Calculated properties

Formula; Symmetry; Method; Remark; ΔHf [eV per atom]; measured
ZnCdSn4O6; Cm; DFT (PBEsol); -; -1.21; -
tetragonal ZrO2; -; DFT (r2SCAN); -; -3.72; ZrO2 (phase not stated): formation enthalpy = -258.2 kcal/mol (298 K)
trigonal Nb2S3Se; P3m1, no. 156; optB86b-vdW; doubtful: it includes the strain energy of another functional's geometry; -1.10; -
orthorhombic Fe2CoPt3Ni2; Pmm2, no. 25; DFT (PBE); -; -0.17; -
trigonal Hf4Mo2CN5; P-3m1, no. 164; DFT (PBE); doubtful: it includes the strain energy of another functional's geometry; -0.93; -
trigonal TaVC; P3m1, no. 156; DFT (r2SCAN); -; -0.61; -
Na6CTe; P-6m2; DFT-LDA; -; 0.25; -
cubic perovskite PbSnO3; Pm-3m; DFT (PBEsol); doubtful: it includes the strain energy of another functional's geometry; -1.43; -
rhombohedral AgNiPI; R3m, no. 160; PET-OMat-S (machine-learned potential); -; 0.08; -
L12 ZrAl3; Pm-3m; MACE-MPA-0 (machine-learned potential); -; -0.47; ZrAl3 (D023 tetragonal (tI16), I4/mmm): formation enthalpy = -206.4 kJ/mol (298 K, solution calorimetry in liquid Al)
rhombohedral RuCoSi4; R-3m, no. 166; DFT-LDA; doubtful: it includes the strain energy of another functional's geometry; -0.45; -
WP; P63/mmc; DFT (PBEsol); -; -0.42; -
orthorhombic Cd2CuO3; Immm, no. 71; DFT (PBEsol); -; -0.84; -
tetragonal SrCaMn2O6; P4/mmm, no. 123; DFT (PBEsol); not the ground state; -2.33; -
HfZrAl6; I4mm; RPBE; doubtful: it includes the strain energy of another functional's geometry; -0.44; -
rock-salt LaTe; Fm-3m; PET-OMat-S (machine-learned potential); -; -1.60; formation enthalpy = -279.2 kJ/mol, or -1.447 eV/atom (298 K, Knudsen effusion mass spectrometry)